Simulation summary

r²SCAN gives Sr2PbSnO6 (I4/m) (P = 6 GPa) a calculated minimum vertical band gap of 1.651 eV.

GGA-PBEsol predicts that HgBa2CuO4 (P4/mmm) has a DOS within ~0.2 eV of E_F of 0.088 states/eV per atom.

GGA-PBE gives NiFe (C2/m) (-1.5% biaxial strain in the (100) plane) an atomic volume of 11.1 Å3/atom. As measured, unstrained NiFe (P4/mmm) has a volume of 11.49 Å³/atom (diffraction).

DFT-LDA gives SnSSe (P-3m1) ((0001) in-plane biaxial strain of +0.5%) (remark: doubtful) a reciprocal of the direction-averaged inverse hole effective mass of 0.538 m_0.

DFT-LDA gives titanium(IV) oxide(B) (C2/m) an atomic volume of 11.5 Å3/atom. As measured, TiO2 (P42/mnm) has a volume of 10.40 Å³/atom (diffraction).

GGA-PBEsol predicts that In3O4Cl (P4/mmm) has a density of 5.989 g cm⁻³, a mean distance to the closest neighbouring atom of 2.278 Å, a lattice parameter a of 3.836 Å, a unit cell dimension c of 8.364 Å and an average distance from the In site to the atoms in its nearest-neighbour shell of 2.204 Å.

rSCAN gives AgBSi (P6_3/mmc) (remark: doubtful: it includes the strain energy of another functional's geometry) a ΔH_f of 0.42 eV atom⁻¹.

PET-OMat-S (machine-learned potential) gives NbWNiSi6 (I4mm) an atomic volume of 13.7 Å3/atom.

SevenNet-l3i5+D3(BJ) (machine-learned potential) gives BaSrTe2O6 (Pm) ((001) in-plane biaxial strain of +3%) an E_strain of 9.811 meV per atom and a mean biaxial stress (tension positive) of 2.732 GPa.

GGA-PBEsol gives SnGe2SiO8 (C2/m) a lowest zone-center optical phonon frequency (negative if imaginary) of 155.3 1/cm.

r²SCAN gives GeSSe (C2) a ⟨d_NN⟩ (Ge site, 6-fold coordination) of 2.492 Å.

PBE+D3(BJ) predicts that ordered Sb2Se1.5Te1.5 (Pmn2_1) ((010) in-plane biaxial strain of -0.5%) has a reciprocal of the direction-averaged inverse hole effective mass of 0.872 m_0, an E_strain of 0.358 meV per atom and a mean biaxial stress (tension positive) of -0.378 GPa.